Sn2H2Cl4 (P21/c) by rev-vdW-DF2 (remark: doubtful: it includes the strain energy of another functional's geometry) -> E_form -0.59 eV atom⁻¹
FeCu (No. 123) by RPA@PBEsol (remark: doubtful: it includes the strain energy of another functional's geometry) -> E_form 0.12 eV atom⁻¹; vs lab value: FeCu (alloy, Fm-3m): formation enthalpy 25.99 kJ/mol (DSC heat of decomposition into Fe and Cu)
Ca₂LaIn₉ (No. 139), I4/mmm order with 67% unlike pairs by DFT-PBEsol -> E_form -0.41 eV atom⁻¹
Ca₂RuAu₃O₆ (No. 12) by DFT (r2SCAN) -> E_form -1.53 eV atom⁻¹
SnWS₂Se₂ (No. 164) by r²SCAN+rVV10 -> E_form -0.41 eV atom⁻¹
CuGaBr4 (I-4) by DFT-PBEsol -> E_form -0.79 eV atom⁻¹
AlFe₂Si (No. 225) by OFR2 -> E_form -0.42 eV atom⁻¹
TiMnIr₆ (No. 187) by DFT (r2SCAN) -> E_form -0.46 eV atom⁻¹
LaNi2SiN (Cmcm) by DFT-PBEsol -> E_form -0.86 eV atom⁻¹
MgGa (C2/m) by RPA@r²SCAN -> E_form -0.10 eV atom⁻¹; vs lab value: MgGa (I41/a): formation enthalpy -21.07 kJ/mol (derived from measured fusion and liquid mixing enthalpies, fusion and mixing calorimetry)
MnFe₅Ni₆ (No. 65) by DFT-PBEsol -> E_form -0.03 eV atom⁻¹
ordered Sn₀.₅Ge₁.₅Pb₅ (No. 160) by DFT-PBEsol -> E_form 0.30 eV atom⁻¹
Ag₄Bi₃SbO₄S₄ (No. 107) by TM (remark: doubtful: it includes the strain energy of another functional's geometry) -> E_form -0.73 eV atom⁻¹
NaLiTiF6 (P312) by OFR2 -> E_form -3.21 eV atom⁻¹
ZrPtGe₂ (No. 129) by DFT (LDA) -> E_form -0.72 eV atom⁻¹
InAlSe2 (P4/mmm) by optPBE-vdW -> E_form -0.42 eV atom⁻¹